Simulation summary

formula & symmetry & system & method & atomic volume [Å3/atom] & measured \\
\hline
Ni3Sn & P63/mmc & -0.8% biaxial strain in the (0001) plane & hybrid DFT (HSE06) & 12.3 & unstrained Ni3Sn (P63/mmc): volume 12.89 Å³/atom (diffraction) \\
In$_5$NP$_2$As$_2$ & R3m, #160 & external pressure of 4 GPa & DFT (r2SCAN) & 23.4 & - \\
beta-ZrSi & Cmcm & - & hybrid DFT (HSE06) & 17.4 & volume 17.49 Å³/atom (diffraction) \\
TiRu$_7$ & P$\bar{6}$m2, #187 & - & BEEF-vdW & 14.2 & - \\
Pb$_5$SSe$_2$Te$_2$ & R3m, #160 & - & DFT (r2SCAN) & 30.9 & - \\
Cr$_2$Ir & Cmcm, #63 & - & BEEF-vdW & 12.8 & - \\
Th$_2$NAsO & P3m1, #156 & +0.5% equibiaxial strain in (0001) & DFT (r2SCAN) & 20.1 & - \\
Zr$_2$MoAu & Fm$\bar{3}$m, #225 & - & DFT (LDA) & 18.2 & - \\
SrPd$_2$SiP & I4mm, #107 & - & DFT (PBEsol) & 17.5 & - \\
NiCr & Pmma, #51 & - & AM05 & 10.6 & - \\
ordered Mg$_{0.5}$Hg$_{0.5}$S & P3m1, #156 & - & PET-OMAD-S (machine-learned potential) & 23.9 & - \\
BaCu$_2$Al & R$\bar{3}$m, #166 & - & DFT (r2SCAN) & 23.0 & - \\
LiTlZrF$_6$ & P312, #149 & - & PET-OMat-S (machine-learned potential) & 17.9 & - \\
Li$_2$Nb$_2$Se$_3$S & P3m1, #156 & uniaxial [11$\bar{2}$0] strain of -3% & DFT (PBEsol) & 16.8 & - \\
Ta$_2$O$_5$ & Pmmn, #59 & external pressure of 5 GPa & PET-OMat-S (machine-learned potential) & 13.8 & Ta2O5 (Pmmm) at ambient pressure: volume 12.73 Å³/atom (diffraction) \\
Ga4AlAs3Sb2 & R3m & -2.4% biaxial strain in the (10-10) plane & DFT (r2SCAN) & 24.3 & - \\
CdB$_2$SiO$_6$ & R$\bar{3}$, #148 & - & DFT (PBEsol) & 9.1 & - \\
KSbS2 & P-3m1 & - & DFT (r2SCAN) & 26.3 & - \\
Zn$_2$GeO$_4$ & I$\bar{4}$2m, #121 & - & OFR2 & 13.0 & Zn2GeO4 (R-3): volume 13.41 Å³/atom (diffraction) \\
KNaCdTe$_2$ & I$\bar{4}$m2, #119 & - & hybrid DFT (HSE06) & 34.3 & - \\
ZnTe & P6$_3$mc, #186 & - & PET-OMAD-S (machine-learned potential) & 28.0 & ZnTe (F-43m): volume 28.22 Å³/atom (diffraction) \\
MnCu$_4$In & F$\bar{4}$3m, #216 & uniaxial [110] strain of +3% & r2SCAN+rVV10 & 13.7 & - \\
InSb & I4/m, #87 & - & DFT (PBEsol) & 27.1 & InSb (F-43m): volume 34.12 Å³/atom (diffraction) \\
Zr3N4 & R-3m & - & BEEF-vdW & 12.5 & Zr3N4 (I-43d): volume 10.94 Å³/atom (diffraction) \\
Hf$_2$ScN & P6$_3$/mmc, #194 & uniaxial [11$\bar{2}$0] strain of +1.2% & PET-OMAD-S (machine-learned potential) & 17.3 & - \\
CsKNaLuF$_6$ & I$\bar{4}$, #82 & - & r2SCAN+SOC & 17.1 & - \\
Hf$_2$Ta$_2$CN$_2$ & Imm2, #44 & - & r2SCAN+SOC & 12.7 & - \\
Ti2As3S & P4mm & - & revTPSS & 16.5 & - \\
SrAuCuSi$_2$ & I$\bar{4}$m2, #119 & uniaxial [001] strain of -0.8% & DFT (r2SCAN) & 18.5 & - \\
Al$_4$BAs$_5$ & R3m, #160 & - & DFT (r2SCAN) & 21.1 & - \\
NbRuSi & P$\bar{6}$m2, #187 & +2% equibiaxial strain in (10$\bar{1}$0) & MS1 & 15.0 & - \\
Rb2Ca2AsSb & P4mm & - & DFT (PBEsol) & 36.8 & - \\